Li2Si3B2O10 in P3121
functional: r2SCAN meta-GGA
density: 2.64 g/cm³
energy above competing phases: 44 meV/atom
cohesive energy: 6.18 eV/atom

rhombohedral AuSb3 in No. 166
functional: GGA-PBEsol
energy of formation: -0.03 eV per atom

tetragonal ScSn in No. 141
functional: GGA-PBEsol
phonon-limited resistivity at 300 K along the best direction: 19.49 μΩ cm
ratio of the highest to the lowest resistivity by direction: 1.36
phonon-limited resistivity at 77 K by Ziman's formula: 3.26 μΩ cm
rise of the phonon-limited resistivity with temperature at 300 K: 0.365 % per K
Drude lifetime of the electrons at 300 K: 24.4 fs
plasma energy in PBEsol: 3.07 eV

orthorhombic As2Cs2P in No. 69
functional: r2SCAN+rVV10
energy of formation: -0.58 eV per atom

hexagonal GeNb3S6 in No. 193
functional: r2SCAN+rVV10
ratio of the second-greatest to the greatest of the three principal plasma energies: 1

monoclinic Cr2NiS2Se2 in No. 12
functional: r2SCAN meta-GGA
largest atomic moment: 2.65 μB
magnetisation: 0.00 T
lead of parallel spins over the best other order: -51 meV per magnetic atom

monoclinic ScOI (scandium oxyiodide) in No. 12
functional: r2SCAN+D4
energy of formation: -2.84 eV per atom

cubic F6Rb3Rh in No. 225
functional: r2SCAN+rVV10
energy of formation: -2.62 eV per atom

rhombohedral O12Sr2Tl2U3 in No. 166
functional: r2SCAN meta-GGA
volume: 15.4 Å³ per atom

trigonal COTh3 in No. 156
functional: r2SCAN meta-GGA
density: 11.13 g/cm³
energy above competing phases: 157 meV/atom
cohesive energy: 6.94 eV/atom
states at Fermi level: 0.70 per eV per atom

CaCd3 in Pm-3m, wavelength: 532, thickness: 10
functional: GGA-PBEsol
chroma C*: 6
share of sunlight that a flat surface absorbs: 13 %
transmittance of daylight through a film 10 nm thick: 44 %
width of the hyperbolic range of photon energy: 0.00 eV
contrast of the reflectance between polarisations at 532 nm: 0 points

Ba2PbO3 in Immm
functional: r2SCAN+rVV10
net moment: 0.00 μB per atom

tetragonal AlSi2Tc2 in No. 139, compare: mixture
functional: GGA-PBEsol
volume in PBEsol: 13.12 Å³ per atom
formation energy in PBEsol: -0.642 eV per atom
largest moment on an atom in PBEsol: 0.00 μB

NiF4 in I41md
functional: r2SCAN+U
shear modulus: 29 GPa
Young's modulus: 74 GPa

BaMg2 in P63/mmc
functional: r2SCAN meta-GGA
net moment: 0.00 μB per atom

rhombohedral Ba2P in No. 166
functional: phonons alone in PBEsol, at 300 K
mean free path of electrons at 300 K: 19.0 nm

tetragonal Au2CdSe4 in No. 81
functional: r2SCAN+rVV10
lowest optical vibration at Γ: 32 cm⁻¹
highest vibration at Γ, with the longitudinal shift: 232 cm⁻¹

rhombohedral CsSnF3 (cesium tin fluoride) in No. 160
functional: r2SCAN meta-GGA
electronic permittivity: 2.69
lowest optical vibration at Γ: 17 cm⁻¹
highest vibration at Γ, with the longitudinal shift: 457 cm⁻¹

orthorhombic ordered ZrGa0.5Al2.5 in No. 71
functional: phonons alone in PBEsol, at 300 K
mean free path of electrons at 300 K: 18.3 nm

tetragonal CaGeMg4Si2 in No. 123
functional: r2SCAN meta-GGA
density: 2.57 g/cm³
energy above competing phases: 26 meV/atom
cohesive energy: 3.11 eV/atom
states at Fermi level: 0.17 per eV per atom

orthorhombic Al4CO4 (aluminum tetraoxycarbide) in No. 36
functional: r2SCAN meta-GGA
volume: 12.4 Å³ per atom
measured: volume 12.46 Å³/atom (diffraction)

rhombohedral Li5Nb5O24W3 in No. 146
functional: DD-r2SCANH with spin-orbit coupling
computed band gap: 5.00 eV

Li3VS4 in I-42m
functional: r2SCAN+rVV10
volume: 20.2 Å³ per atom

tetragonal BCNiY in No. 129
functional: r2SCAN meta-GGA
net moment: 0.00 μB per atom